{"compound": "Co1 Fe4 Ir5", "space_group": "Pmmm", "method": "DFT (r2SCAN)", "magnitude of the Fe spin magnetic moment with spin-orbit coupling [Bohr magnetons]": 3.22, "magnitude of the Co spin magnetic moment with spin-orbit coupling [Bohr magnetons]": 2.13}
{"compound": "ordered Sr0.25Ca0.75HfO3", "space_group": "Pm", "method": "DFT (r2SCAN)", "minimum hafnium–oxygen bond distance d_min [Å]": 2.07, "minimum calcium–oxygen bond distance d_min [Å]": 2.34, "minimum strontium–oxygen bond distance d_min [Å]": 2.46}
{"compound": "Ag5 Au1 Te4", "space_group": "C2/m", "method": "r2SCAN+rVV10", "enthalpy of formation [eV/atom]": -0.01}
{"compound": "C22H34Co2N2O20", "space_group": "P-1", "method": "r2SCAN+rVV10 shifted to the HSE06 gap", "n (λ = 589 nm, E at 27° to a)": 1.49, "refractive index at 50° from [001] at a wavelength of 589 nm": 1.75, "refractive index for 589 nm light polarised at an angle of 29° to the b-axis": 1.76}
{"compound": "Ca1 Hf4 N6", "space_group": "Cmcm", "method": "DFT (r2SCAN)", "splitting of the top two valence bands [eV]": 0.00}
{"compound": "Ba2 Hg1 O3", "space_group": "R-3m", "method": "hybrid DFT (HSE06)", "computed energy gap [eV]": 3.52}
{"compound": "Os1 S1 Sb1", "space_group": "P2_1/c", "method": "hybrid DFT (HSE06)", "computed energy gap [eV]": 1.91, "experimental value": "band gap = 1.2 eV (powder, 300 K, handbook value)"}
{"compound": "Cr1 Fe1 Ge1 V1", "space_group": "F-43m", "method": "DFT (r2SCAN)", "L*": 82, "CIELAB a*": -3, "CIELAB yellow-blue coordinate b*": 0.00, "C* (CIELAB color)": 3}
{"compound": "ordered Ba3BiSb0.5P0.5", "space_group": "P2_1/c", "method": "r2SCAN+rVV10 shifted to the HSE06 gap", "refractive index n (λ → ∞)": 2.91, "high-frequency dielectric constant": 8.47, "refractive index n (λ = 589 nm)": 4.04, "birefringence in the long-wavelength limit": 0.099, "Δn at 589 nm": 0.278, "E_onset (direct absorption, α = 1/μm) [eV]": 1.28}
{"compound": "C15H10CsNO5", "space_group": "P21", "method": "r2SCAN+rVV10", "V/N [Å3/atom]": 10.4}
{"compound": "F3 O3 V2", "space_group": "P1", "method": "r2SCAN+U", "shear modulus G [GPa]": 46.9, "modulus of elasticity in tension [GPa]": 95.2, "Poisson's coefficient ν": 0.02, "crystallographic density Dx [g/cc]": 3.46, "bulk modulus (K) [GPa]": 25.9, "elastic anisotropy index Aᵁ": 2.0}
{"compound": "Br2 Cl1 Sc2", "space_group": "C2/m", "method": "r2SCAN+rVV10", "conduction-band density-of-states effective mass [mₑ]": 3.4, "conduction band effective density of states Nc at 300 K [per cm³]": 1.6e+20, "energy difference between the first and second conduction bands [eV]": 0.09, "mh* [mₑ]": 3.7, "hole DOS effective mass [mₑ]": 3.6, "valence band effective density of states Nv at 300 K [per cm³]": 1.7e+20}
{"compound": "S5 Sn1 Sr2", "space_group": "P2_12_12", "method": "DFT (r2SCAN)", "Sn 5s PDOS per atom integrated over occupied states": 1.2, "centroid of the occupied Sn 5s PDOS (E_VBM = 0) [eV]": -7.75, "Sn 5p PDOS per atom integrated over occupied states": 1.9, "S 3p PDOS per atom integrated over occupied states": 4.9, "centroid of the occupied S 3p PDOS (E_VBM = 0) [eV]": -2.04}
{"compound": "Ba1 Ge4 Pt4", "space_group": "I4/m", "method": "DFT (r2SCAN)", "reflectance at 450 nm [%]": 50, "reflectance at 550 nm [%]": 50, "reflectance at 633 nm [%]": 46, "reflectance at 650 nm [%]": 46}
{"compound": "RhTi6S12", "space_group": "C2/m", "method": "DFT (r2SCAN)", "shear modulus G [GPa]": 45.2, "modulus of elasticity in tension [GPa]": 110, "Poisson's coefficient ν": 0.22, "crystallographic density Dx [g/cc]": 3.71, "bulk modulus (K) [GPa]": 62.4, "elastic anisotropy index Aᵁ": 0.56}
{"compound": "Ba3BiO6", "space_group": "R-3", "method": "DFT (r2SCAN)", "magnitude of the O spin magnetic moment with spin-orbit coupling [Bohr magnetons]": 0.16, "total ms (with SOC) [μB per formula unit]": 1.00}